Computed values

RhF3 (Fd-3m, no. 227), neutral F vacancy, supercell size: 32 atoms; PBE0-1/3 (remark: doubtful: a hybrid seldom loses a moment, so this one has probably kept a false state from its start); calculated largest energy gap near the Fermi level 1.817 eV; calculated energy of the lowest unoccupied state relative to the highest occupied state 0.000 eV; total spin magnetic moment of the cell 0.000 μ_B; maximum site-projected spin moment 0.000 μ_B
TiSn3S6Se2 (P3m1, no. 156), neutral Li at an interstitial site, supercell size: 36 atoms; HSE06+D3(BJ); calculated largest energy gap near the Fermi level 0.727 eV; calculated energy of the lowest unoccupied state relative to the highest occupied state 0.000 eV
La2MoO5 (I4/m, no. 87); vdW-DF-cx; calculated largest energy gap near the Fermi level 1.292 eV; calculated energy of the lowest unoccupied state relative to the highest occupied state 0.035 eV
Cu2CdSiS2Te2 (C2, no. 5), Br replacing Te, 1 out of 8; HSE06; calculated largest energy gap near the Fermi level 0.929 eV; calculated energy of the lowest unoccupied state relative to the highest occupied state 0.000 eV
Ba3NiN2O (P4/mmm, no. 123), neutral Ba vacancy (6-fold site), supercell size: 28 atoms; LC-ωPBE (remark: doubtful: the k-mesh, or the interpolation on it, may be too coarse); calculated largest energy gap near the Fermi level 2.219 eV; calculated energy of the lowest unoccupied state relative to the highest occupied state 1.615 eV
CdAs2 (I4_122, no. 98), Pd replacing As, with 6.25% palladium; LDA; calculated largest energy gap near the Fermi level 0.403 eV; calculated energy of the lowest unoccupied state relative to the highest occupied state 0.000 eV; vs measured: undoped CdAs2 (I4122): band gap = 1.0 eV (298 K)
AgC4N3 (Ima2, no. 46); GW (G₀W₀@r²SCAN); calculated largest energy gap near the Fermi level 5.950 eV; calculated energy of the lowest unoccupied state relative to the highest occupied state 5.950 eV
CaO, Ru replacing Ca, 1 out of 16; HISS; calculated largest energy gap near the Fermi level 4.799 eV; calculated energy of the lowest unoccupied state relative to the highest occupied state 4.799 eV; vs measured: undoped CaO (Fm-3m): band gap = 6.9 eV (direct, from optical data)
delafossite ScCuO2 (R-3m), Ag substituting for Sc, 25% Ag; r²SCAN+rVV10; calculated largest energy gap near the Fermi level 2.322 eV; calculated energy of the lowest unoccupied state relative to the highest occupied state 0.000 eV; vs measured: undoped ScCuO2 (3-layer polytype, R-3m): optical gap = 3.88 eV (powder, UV-vis absorption spectra)
Mg2CdO3 (Cc, no. 9), neutral O vacancy (site 1 of 3), supercell size: 36 atoms; HSE06; calculated largest energy gap near the Fermi level 2.530 eV; calculated energy of the lowest unoccupied state relative to the highest occupied state 2.530 eV
Cs2PtF4Cl2 (I4/mmm, no. 139), K replacing Cs, 1 out of 8; HSE03; calculated largest energy gap near the Fermi level 3.233 eV; calculated energy of the lowest unoccupied state relative to the highest occupied state 3.233 eV
CuAu-ordered CuInS2, Pb replacing In, 1 out of 8; LDA; calculated largest energy gap near the Fermi level 0.410 eV; calculated energy of the lowest unoccupied state relative to the highest occupied state 0.000 eV; vs measured: undoped CuInS2 (tetragonal, I-42d): band gap = 1.5 eV (direct)
MgCdZn2S4 (I-42m), Cl substituting for S, 1 in 20; HSE06; calculated largest energy gap near the Fermi level 2.998 eV; calculated energy of the lowest unoccupied state relative to the highest occupied state 0.000 eV
Na2ZnGeO4 (Pc, no. 7); DD-r²SCANH; calculated largest energy gap near the Fermi level 6.482 eV; calculated energy of the lowest unoccupied state relative to the highest occupied state 6.482 eV
FeCr2O4 (Cmcm, no. 63); GW (G₀W₀@r²SCAN); calculated largest energy gap near the Fermi level 1.642 eV; calculated energy of the lowest unoccupied state relative to the highest occupied state 1.129 eV; vs measured: FeCr2O4 (Fddd): band gap = 2.5 eV (single crystal, 10 K, optical conductivity onset from reflectivity)
K2TlGaF6 (R-3, no. 148), O replacing F, 1 out of 18; B1WC; calculated largest energy gap near the Fermi level 3.091 eV; calculated energy of the lowest unoccupied state relative to the highest occupied state 1.915 eV; total spin magnetic moment of the cell 1 μ_B; maximum site-projected spin moment 0.498 μ_B
Ga2Ge2O7 (P2_1/c, no. 14), In replacing Ge, 1 out of 8; r²SCAN (remark: doubtful); calculated largest energy gap near the Fermi level 2.073 eV
Na6CoSe4 (P6_3mc, no. 186); PBEsol; calculated largest energy gap near the Fermi level 0.412 eV; calculated energy of the lowest unoccupied state relative to the highest occupied state 0.412 eV
Ca2Bi2O7 (Imma, no. 74), Ge replacing Bi (site 2 of 2), 1 out of 8; HSE06; calculated largest energy gap near the Fermi level 1.145 eV; calculated energy of the lowest unoccupied state relative to the highest occupied state 0.729 eV; total spin magnetic moment of the cell 1 μ_B; maximum site-projected spin moment 0.234 μ_B
AlSb, Cl replacing Sb, 1 out of 16; HSE06; calculated largest energy gap near the Fermi level 1.082 eV; calculated energy of the lowest unoccupied state relative to the highest occupied state 0.337 eV; vs measured: undoped AlSb (F-43m): band gap = 1.63 eV (300 K)
MgHg3Te4 (Pmn2_1, no. 31), neutral Te-on-Hg antisite defect (site 2 of 2), supercell size: 32 atoms; HISS; calculated largest energy gap near the Fermi level 1.164 eV; calculated energy of the lowest unoccupied state relative to the highest occupied state 1.164 eV
double perovskite MgLa2TiO6, Ce replacing La, 1 out of 8; r²SCANh; calculated largest energy gap near the Fermi level 2.770 eV; calculated energy of the lowest unoccupied state relative to the highest occupied state 1.845 eV; total spin magnetic moment of the cell 1 μ_B; maximum site-projected spin moment 0.920 μ_B
CaTl2O4 (Cmcm, no. 63), Mg replacing Ca, 1 out of 6; mBEEF; calculated largest energy gap near the Fermi level 0.291 eV; calculated energy of the lowest unoccupied state relative to the highest occupied state 0.291 eV
HfSnPtS6, Sb replacing Pt in a sheet, 1 out of 4; HSE06; calculated largest energy gap near the Fermi level 0.898 eV; maximum site-projected spin moment 0.143 μ_B